Computed values

AlPbLiP₂ (Pmmm) by PBE => density of electronic states g(E) within roughly 0.2 eV on either side of the Fermi level 0.386 states/eV per atom
AuTeI (P21/c), -3% biaxial strain in the (010) plane by PBE0@PBE => theoretical electronic band gap 1.58 eV [experiment: unstrained AuTeI (P21/c): optical gap 0.9 eV (approximate value, spectral reflectance)]
CoSi (P6₃/mmc) by PBEsol => cell volume per atom 14.4 Å3/atom
4H-SiC (P63mc) by r²SCAN => D_calc 3.225 g/cm3, mean nearest-neighbour distance 1.884 Å, lattice parameter a 3.077 Å, cell length c 10.07 Å, shortest Si nearest-neighbor distance 1.883 Å [experiment: density 3.2 g/cm³ (4H), a = 3.081, c = 10.085 Å (4H)]
Al₉CdMnMo (P6̄m2) by PET-OMat-S (machine-learned potential) => isotropic shear modulus μ (Hill approximation) 10.71 GPa, Young's modulus E in the Hill approximation 30.62 GPa, second-order elastic constant C11 124.5 GPa, second-order elastic constant C12 72.36 GPa, second-order elastic constant C13 52.08 GPa, second-order elastic constant C33 80.99 GPa
SnVS₄ (P2/m), biaxial ε_∥ = +1.5%, (100) plane by HSE06 (remark: not the ground state) => net spin moment 0.00 μB/atom
CuMg₂GeO₄ (Cm) by rev-vdW-DF2 => lattice parameter a 4.267 Å, lattice parameter b 4.185 Å, cell length c 9.545 Å, D_calc 4.963 g/cm3, mean nearest-neighbour distance 2.023 Å, interaxial angle β in the conventional cell 102.4 degrees
Ge₅Si₃ (P3m1) by PBEsol (remark: without LO-TO splitting) => highest-frequency Γ mode without LO–TO splitting 473 cm-1
M'-TaDyO₄, uniaxially strained by -2% along [010] by PBEsol (remark: not the ground state) => largest on-site spin moment 4.844 Bohr magnetons, ΔE vs. the undeformed cell 2.639 meV/atom, longitudinal stress in uniaxial tension (+) or compression (−) -3.267 GPa
BiAg₂SbS₄ (C2/m) by PBEsol+D3 (remark: doubtful: it includes the strain energy of another functional's geometry) => ΔH_f -0.35 eV atom⁻¹
hexagonal VB₂ by MS2 (remark: doubtful: it includes the strain energy of another functional's geometry) => ΔH_f -0.69 eV atom⁻¹ [experiment: formation enthalpy -212.1 kJ/mol, or -0.7328 eV/atom (298 K, solute-solvent drop calorimetry)]
omega-Zr (P6/mmm) by PBE => compression modulus 96 GPa [experiment: bulk modulus 104 GPa (ultrasonic interferometry at 6.9-10.9 GPa)]